Na2HgO2 in I4/mmm, #139 (+1.6% biaxial strain in the (001) plane) was studied in LDA, where its strain-induced change in total energy equals 2.624 meV per atom and its ⟨σ_∥⟩ (tension positive) equals 1.784 GPa. Al2PAs in R3m, #160 (-3% biaxial strain in the (0001) plane) was studied in LDA, where its reciprocal of the direction-averaged inverse hole effective mass equals 0.305 mₑ. Within GFN1-xTB (tight binding), Pb2SiSe4 in P21/c, #14 (-1.5% biaxial strain in the (001) plane) is found to have a strain-induced change in total energy of 1.405 meV per atom and a ⟨σ_∥⟩ (tension positive) of -0.628 GPa. In2HfZrSi2 in P-3m1, #164 was studied in PET-OMAD-S (machine-learned potential), where its mean atomic volume equals 19 Å^3/atom. Within PBE, Ti2CN in Pmm2, #25 (+2.4% biaxial strain in the (100) plane) is found to have a near-Fermi-level density of states (DOS, window half-width ≈ 0.2 eV) of 0.762 states/eV per atom, an average electron speed at the Fermi level of 2.141 10⁵ m/s, a strain-induced change in total energy of 17.76 meV per atom and a ⟨σ_∥⟩ (tension positive) of 10.86 GPa. Ge5C7 in Cm, #8 (-1.5% biaxial strain in the (010) plane) was studied in PET-OMAD-S (machine-learned potential), where its mean atomic volume equals 12 Å^3/atom. Within PET-MAD-S 1.6+D3(BJ) (machine-learned potential), Rb2CsScF6 in I4/m, #87 (-1.2% biaxial strain in the (110) plane) is found to have a strain-induced change in total energy of 1.423 meV per atom and a ⟨σ_∥⟩ (tension positive) of -0.933 GPa. 6H-SiC in P63mc, #186 (started as P63mc) was studied in MEAM (force field), where its C44 equals 111.2 GPa, its energy relative to wurtzite equals -4.22 meV per atom, its Hill-averaged Poisson ratio equals 0.254, its hardness (Vickers, empirical estimate) equals 20.38 GPa, its aggregate compressional wave velocity V_P equals 11.29 km/s and its polycrystalline transverse sound velocity equals 6.479 km/s. In experiments on it, the C44 is 168 GPa (6H, single crystal, 298 K, mixed polytype specimen, predominantly 6H), the Poisson's ratio is 0.16 (α (mainly 6H), ceramic, pressureless sintered with B, residual graphite, density 3.163 g/cm3, ultrasonic wave speeds), the Vickers hardness is 23.5 GPa (6-layer polytype, ceramic, hot pressed 2100 C with 0.83 wt% Al additive, mostly 6H) and the longitudinal speed of sound is 13260 m/s (6H, 300 K). In experiments on SiC (phase not stated), the transverse speed of sound is 7.27 km/s (approximate). Within BLYP, ThP2 in P4/nmm, #129 (on the lattice of ThAs2) is found to have a calculated bandgap energy of 0.0 eV. Within LAK, B1 LaTe is found to have a mean atomic volume of 36 Å^3/atom. Experimentally, it has a volume of 33.22 Å³/atom (diffraction). Within LDA, GeSiAs2Cl2 in Pmm2, #25 (remark: doubtful) is found to have a near-Fermi-level density of states (DOS, window half-width ≈ 0.2 eV) of 0.443 states/eV per atom. Ag3Ni2In in P-6m2, #187 (-1% biaxial strain in the (0001) plane) was studied in PBEsol, where its near-Fermi-level density of states (DOS, window half-width ≈ 0.2 eV) equals 0.609 states/eV per atom and its ⟨σ_∥⟩ (tension positive) equals -2.104 GPa. wurtzite GeC in P63mc, #186 (at 4.5 GPa) was studied in WC, where its mean atomic volume equals 12 Å^3/atom. Within r2SCAN, CdInS2Br in C2/m, #12 is found to have a volumetric mass density of 5.045 g/cm3, a mean nearest-neighbour distance of 2.640 Å, a unit-cell parameter a of 12.99 Å, a unit cell dimension b of 3.845 Å, a lattice constant c of 10.67 Å and a cell angle beta (conventional cell) of 113.4 °. CeOTe in F-43m, #216 was studied in PBE+D3(BJ), where its mean atomic volume equals 25 Å^3/atom. Within PBE, Ni2Zn3Si in Fd-3m, #227 (at 3 GPa) (remark: doubtful) is found to have a near-Fermi-level density of states (DOS, window half-width ≈ 0.4 eV) of 0.309 states/eV per atom. wurtzite GaAs was studied in RPBE (remark: without LO-TO splitting), where its highest optical phonon frequency at Γ equals 246 cm^-1. Measurements on GaAs (P63mc) find a highest zone-centre phonon of 267 cm⁻¹ (nanostructure, Raman scattering at room temperature). Within PET-OMat-S (machine-learned potential), Ag3CdNiSe4 in P-43m, #215 (+0.5% uniaxial strain along [001]) is found to have a strain-induced change in total energy of 0.029 meV per atom and a uniaxial tensile stress (negative in compression) of 0.056 GPa. Within PBEsol, MgCd3Zn4O8 in P3m1, #156 (+1% biaxial strain in the (0001) plane) is found to have an average electron effective mass of 0.09 mₑ. Within TPSS, PbWO5 in Pmn21, #31 (at 6 GPa) is found to have a calculated bandgap energy of 1.0 eV. SnSi2O6 in C222 (-1.6% biaxial strain in the (001) plane) was studied in PBEsol, where its unit-cell parameter a equals 5.133 Å, its unit cell dimension b equals 9.401 Å, its lattice constant c equals 5.997 Å, its volumetric mass density equals 3.109 g/cm3, its mean nearest-neighbour distance equals 1.651 Å and its minimum first-shell distance around Sn equals 1.926 Å. BeSnCTe in I212121, #24 was studied in MACE-MPA-0 (machine-learned potential) (remark: without LO-TO splitting), where its highest optical phonon frequency at Γ equals 693 cm^-1. Within PBEsol, K2NiF4-type Ca2SiO4 in I4/mmm (+1% biaxial strain in the (110) plane) is found to have a strain-induced change in total energy of 2.258 meV per atom and a ⟨σ_∥⟩ (tension positive) of 3.741 GPa. Within PBE, Ba3Sr3Ge2S2 in P-4m2, #115 is found to have a mean atomic volume of 39 Å^3/atom. rutile NiF2 was studied in PET-OMat-S (machine-learned potential), where its mean atomic volume equals 12 Å^3/atom. Experimentally, NiF2 (P42/mnm) has a volume of 11.11 Å³/atom (diffraction). Pb2TiSnO6 in Pmm2, #25 (-1% biaxial strain in the (001) plane) was studied in revPBE, where its calculated bandgap energy equals 1.9 eV. Within PBE+D3(BJ), Li3LaBi2 in P-3m1 (+1% biaxial strain in the (0001) plane) is found to have a lowest zone-center optical phonon frequency (negative if imaginary) of 66.48 cm^-1. Within r2SCAN, TaGeSi in I4mm, #107 (+1.5% biaxial strain in the (001) plane) is found to have a near-Fermi-level density of states (DOS, window half-width ≈ 0.2 eV) of 0.276 states/eV per atom and an average electron speed at the Fermi level of 8.132 10⁵ m/s. SbTaS4 in Cm (at 3 GPa) was studied in PBE+D3(BJ), where its near-Fermi-level density of states (DOS, window half-width ≈ 0.2 eV) equals 0.251 states/eV per atom. orthorhombic PdSn (+1% biaxial strain in the (010) plane) was studied in RPBE, where its calculated bandgap energy equals 0.0 eV. When unstrained PdSn (B31, Pnma) is measured, the band gap is 0 eV (a metal, no gap). Pt7Si4 in Imm2, #44 was studied in PET-OMat-S (machine-learned potential), where its mean atomic volume equals 15 Å^3/atom. zinc-blende CdTe (-0.75% biaxial strain in the (001) plane) was studied in PBEsol+D3, where its mean atomic volume equals 33 Å^3/atom. As measured, unstrained CdTe (F-43m) has a volume of 34.01 Å³/atom (diffraction).